As measured, RuAs2 (Pnnm) at ambient pressure has a band gap of 0.69 eV (powder, temperature-dependent resistivity). Within GW (G0W0@PBE), marcasite-type RuAs2 [Pnnm] (at 16 GPa) is found to have a calculated band-gap energy of 0.84 eV.
Within HSE06@PBE, Pb₄SSe₃ [P4/mmm, #123] is found to have a calculated band-gap energy of 0.47 eV.
Experiment gives ZnS (P63mc) a band gap of 3.91 eV (2H, 2 K, gap at Gamma). Within HSE06@PBE, 2H-ZnS is found to have a calculated band-gap energy of 3.47 eV.
WMo₃S₆Se₂ [Pm, #6] (-1% uniaxial strain along [010]) was studied in GFN1-xTB (tight binding) (remark: doubtful: it relaxed to a cell whose proportions differ from the given one's by over 8%), where its calculated band-gap energy equals 1.17 eV.
Within r²SCAN, NaSb₂ [Fd3̄m, #227] (on the lattice of NaBi2) is found to have a calculated band-gap energy of 0.00 eV.
When YTaO4 (P2/c) is measured, the optical gap is 5.1 eV (at an unstated temperature, from absorption and luminescence, on a powder). Within HSE06, M'-YTaO₄ (-2.25% biaxial strain in the (001) plane, other dimensions held) is found to have a calculated band-gap energy of 5.63 eV.
As measured, unstrained SrCu2As2 (I4/mmm) has a band gap of 0 eV (a metal, no gap). SrCu₂As₂ [P3̄m1, #164] (-1.2% biaxial strain in the (0001) plane) was studied in optB88-vdW, where its calculated band-gap energy equals 0.00 eV.
In experiments on unstrained SnSe (orthorhombic distorted rocksalt), the band gap is 0.9 eV. Within LDA, rock-salt SnSe (+0.75% uniaxial strain along [001]) (remark: doubtful: the gap is so narrow that the bands may be crossed or inverted) is found to have a calculated band-gap energy of 0.11 eV.
Within PBE0, TiPtS4 [P2/m] (on the lattice of HfPtS4) is found to have a calculated band-gap energy of 1.77 eV.
Within HSE06, LuSc₂N₃ [Immm, #71] (+2.4% uniaxial strain along [001]) is found to have a calculated band-gap energy of 0.87 eV.
SrY₂SnO₆ [R32, #155] was studied in PW91, where its calculated band-gap energy equals 1.32 eV.
Within GFN1-xTB (tight binding), ZrPt₂Se₆ [P3̄m1, #164] (+2.4% biaxial strain in the (0001) plane, other dimensions held) (remark: doubtful: it relaxed to a cell whose proportions differ from the given one's by over 8%) is found to have a calculated band-gap energy of 0.00 eV.